Simulation summary

Formula	Space group	Case	Theory	Remark	Result	experiment
Ba₅Re₃O₁₁	No. 71	-	HSE06 hybrid DFT	-	calculated band gap 1.95 eV	-
LiBeAl₂Sb₃	No. 173	-	r2SCAN meta-GGA	-	density 4.28 g/cm³; energy above competing phases 34 meV/atom; cohesive energy 3.15 eV/atom	-
Pd₃InAs₃	No. 7	-	r2SCAN+rVV10	-	formation energy -0.37 eV per atom	-
Mn₂O(AsO₄)	No. 15	-	r2SCAN+U	the magnetic order is undecided	largest atomic moment 4.20 μB; magnetisation 0.00 T; lead of parallel spins over the best other order -17 meV per magnetic atom	-
Ba₄Mn₂TiSnO₁₁	No. 131	-	HSE06 hybrid DFT	-	mean altermagnetic splitting in HSE06 0.261 eV	-
Sc2SbSe	Pmmn	-	the RPA on the bulk modulus (on r2SCAN's orbitals)	-	bulk modulus by the RPA 76 GPa	-
GeSbSe₄	No. 6	-	r2SCAN+rVV10	-	net magnetic moment 0.00 μB per atom	-
TaIrSi	No. 62	-	r2SCAN+rVV10	-	volume 14.6 Å³ per atom	volume = 14.64 Å³/atom (diffraction)
AcCo₂Si₂	No. 139	-	r2SCAN meta-GGA	-	volume 17.6 Å³ per atom	-
Al4SiC2	Pm	-	r2SCAN meta-GGA	-	volume 13.2 Å³ per atom	-
YCo3Ti2N4	P2/m	-	r2SCAN meta-GGA	the magnetic order is undecided	largest atomic moment 2.01 μB; magnetisation 0.61 T; size of the spin polarisation at Fermi level 55 %; lead of parallel spins over the best other order 0.0 meV per magnetic atom	-
Li₂MgCdHfO₅	No. 5	-	HSE06 hybrid DFT	-	calculated least direct gap 4.89 eV; calculated band gap with spin-orbit coupling 4.87 eV	-
TiNb₄Se₈	No. 194	-	r2SCAN+rVV10	-	volume 20.6 Å³ per atom	-
Ca2LaYMg2Ta2O12	P1	-	r2SCAN meta-GGA	-	bulk modulus 156 GPa	-
MnNi3	P63/mmc	-	r2SCAN meta-GGA	-	formation energy -0.17 eV per atom	-
WSb₂F	No. 59	-	r2SCAN+rVV10	-	density 8.39 g/cm³; energy above competing phases 311 meV/atom; cohesive energy 4.26 eV/atom; states at Fermi level 0.48 per eV per atom	-
ZnGa2S4	Imma	-	r2SCAN meta-GGA	-	bulk modulus 91 GPa	-
ScZrMn₃Co	No. 8	bands: pbesol	PBEsol+Gutzwiller	-	mass enhancement by the Gutzwiller approximation 1.25; electronic heat capacity coefficient γ by the Gutzwiller approximation, per formula unit 43.4 mJ/(mol K²); root-mean-square local moment along one axis by the Gutzwiller approximation, on the most magnetic site 1.98 μB	-
VO	P21212	-	r2SCAN+U	-	calculated least direct gap 1.04 eV	-
CoBr2	I-42d	-	HSE06 hybrid DFT	-	calculated least direct gap 4.07 eV	CoBr2 (P-3m1): band gap = 3.0 eV (film, 1 layer, scanning tunnelling spectroscopy)
Ti₂Fe₃IrSi₂	No. 122	-	r2SCAN meta-GGA	-	formation energy -0.59 eV per atom	-
R-phase BiFeO₃	-	-	HSE06 hybrid DFT	-	calculated least direct gap 3.48 eV	-
TiV₂S₇	No. 2	-	HSE06+D3	-	volume 17.2 Å³ per atom	-
SrTi3O4	Ama2	-	r2SCAN+U	-	formation energy -2.72 eV per atom	-
Cu3VS3	P2	-	r2SCAN+rVV10	-	largest atomic moment 2.15 μB; magnetisation 0.00 T; size of the spin polarisation at Fermi level 0.00 %; lead of parallel spins over the best other order -72 meV per magnetic atom	-
Ba₂Mn₃CuAs₃Te	No. 129	-	r2SCAN meta-GGA	-	net magnetic moment 0.00 μB per atom	-
BaAu₃GaS₄	No. 33	-	r2SCAN meta-GGA	-	density 6.63 g/cm³; energy above competing phases 20 meV/atom; cohesive energy 3.86 eV/atom	-
Zr2TiO6	P21/c	-	r2SCAN meta-GGA	-	calculated least direct gap 3.33 eV	-
MnTcO3	Pnma	-	HSE06 hybrid DFT	-	calculated band gap 2.00 eV	-
MgWAg₂	No. 10	-	r2SCAN meta-GGA	-	density 10.33 g/cm³; energy above competing phases 67 meV/atom; cohesive energy 3.91 eV/atom; states at Fermi level 0.34 per eV per atom	-
Ru₂Cu₄Si	No. 166	-	r2SCAN meta-GGA	-	density 9.17 g/cm³; energy above competing phases 199 meV/atom; cohesive energy 4.68 eV/atom; states at Fermi level 0.54 per eV per atom	-
Cu₅Sc₂AlF₂₄	No. 10	-	r2SCAN+U	-	formation energy -2.50 eV per atom	-